{"compound": "Cs2NaVO4", "space_group": "P21/m", "method": "HSE03+SOC", "theoretical band gap [eV]": 5.31}
{"compound": "InAl3N2As2", "space_group": "P3m1", "system": "(11-20) surface, 9.1 Å film", "method": "DFT-LDA", "remark": "doubtful: the gap is so narrow that the bands may be crossed or inverted", "theoretical band gap [eV]": 0.14}
{"compound": "Na3Ba3AsSb2", "space_group": "P-62m", "method": "DD-r2SCANH", "theoretical band gap [eV]": 1.51}
{"compound": "Al3MnY", "space_group": "No. 221", "method": "WC", "theoretical band gap [eV]": 0.00}
{"compound": "ScTe2(100)", "space_group": "No. 71", "system": "11.7-Å-thick slab", "method": "HISS", "theoretical band gap [eV]": 0.00}
{"compound": "InCuAuHf", "system": "thin (110)-oriented layer, ~9 Å thick, outermost Cu replaced by Ni", "method": "r2SCAN meta-GGA", "theoretical band gap [eV]": 0.00}
{"compound": "GeBi2S2Te2", "space_group": "No. 160", "system": "nanosheet, layer number N = 1", "method": "GW (G₀W₀@PBEsol)", "theoretical band gap [eV]": 1.15}
{"compound": "Ti6MoWSi8", "space_group": "Cmmm", "method": "r2SCAN meta-GGA", "theoretical band gap [eV]": 0.00}
{"compound": "PtCoZr4(101)", "space_group": "No. 124", "system": "8.3-Å-thick slab", "method": "HSE03", "theoretical band gap [eV]": 0.00}
{"compound": "Ta2AlO6", "space_group": "P42/mnm", "method": "HSE03", "theoretical band gap [eV]": 0.00}
{"compound": "Hg3Eu", "system": "thin (0001)-oriented layer, ~8 Å thick, outermost Eu replaced by Cd", "method": "HSE06 hybrid DFT", "theoretical band gap [eV]": 0.00}
{"compound": "ZnSiO3(010)", "space_group": "No. 30", "system": "10.8-Å-thick slab", "method": "HSE06 hybrid DFT", "theoretical band gap [eV]": 4.63}
{"compound": "ZnYInGeN4", "space_group": "C2", "method": "TASK", "theoretical band gap [eV]": 2.27}
{"compound": "IrMnBaAs2(100)", "space_group": "No. 119", "system": "7.9-Å-thick slab", "method": "HSE06 hybrid DFT", "remark": "not the ground state", "theoretical band gap [eV]": 0.00}
{"compound": "Ti3Te4", "system": "thin (110)-oriented layer, thickness ≈ 7 Å", "method": "DFT (PBEsol)", "theoretical band gap [eV]": 0.00}
{"compound": "Ni4YbAs2(001)", "space_group": "No. 136", "system": "5.5-Å-thick slab", "experiment": "bulk Ni4YbAs2 (P42/mnm): band gap 0 eV (a metal, no gap)", "method": "HSE06 hybrid DFT", "theoretical band gap [eV]": 0.00}
{"compound": "NbCrN", "space_group": "P4/nmm", "system": "(101) surface, 11.1 Å film", "method": "HISS", "theoretical band gap [eV]": 0.00}
{"compound": "LuYO3(0001)", "space_group": "No. 148", "system": "9.9-Å-thick slab", "method": "DFT (PBEsol)", "theoretical band gap [eV]": 2.34}
{"compound": "TeSeF", "space_group": "P-1", "system": "sheet, 3 layers", "method": "HSE06+D3(BJ)", "theoretical band gap [eV]": 0.00}
{"compound": "TaYN2O", "space_group": "No. 62", "experiment": "TaYN2O (alloy, Pnma): band gap 2.1 eV (diffuse reflectance)", "method": "HSE06 hybrid DFT", "theoretical band gap [eV]": 2.10}
{"compound": "RhIr2La4", "space_group": "No. 12", "method": "HSE06 hybrid DFT", "theoretical band gap [eV]": 0.00}
{"compound": "Ti2SiAsTe2", "space_group": "P-4m2", "system": "sheet, 1 layer", "method": "r2SCAN+D3(BJ)", "theoretical band gap [eV]": 0.00}
{"compound": "ZnCdSeTe(010)", "space_group": "No. 9", "system": "17.2-Å-thick slab", "method": "HISS", "theoretical band gap [eV]": 2.44}
{"compound": "Al2RhRu(110)", "space_group": "No. 225", "system": "10.5-Å-thick slab", "method": "HSE06 hybrid DFT", "theoretical band gap [eV]": 0.00}
{"compound": "Rb2Te5(001)", "space_group": "No. 12", "system": "5.1-Å-thick slab", "method": "r2SCAN+rVV10", "theoretical band gap [eV]": 1.07}
{"compound": "SnCuCa", "space_group": "No. 189", "method": "optB88-vdW", "theoretical band gap [eV]": 0.00}
{"compound": "SnGaAu3(010)", "space_group": "No. 11", "system": "4.2-Å-thick slab", "method": "HSE06 hybrid DFT", "theoretical band gap [eV]": 0.00}
{"compound": "Al2In3As4Sb(010)", "space_group": "No. 44", "system": "8.5-Å-thick slab", "method": "r2SCAN+D3(BJ)", "theoretical band gap [eV]": 0.94}
{"compound": "Cd7MgSi4", "space_group": "No. 215", "method": "HSE06 hybrid DFT", "theoretical band gap [eV]": 0.00}
{"compound": "CsSr2BiO5", "space_group": "Immm", "method": "evGW0@r2SCAN", "theoretical band gap [eV]": 3.24}
{"compound": "CdLiAgSiSe2S2", "space_group": "No. 1", "method": "MGGAC", "theoretical band gap [eV]": 2.39}
{"compound": "ZnTa", "space_group": "No. 129", "method": "WC", "theoretical band gap [eV]": 0.00}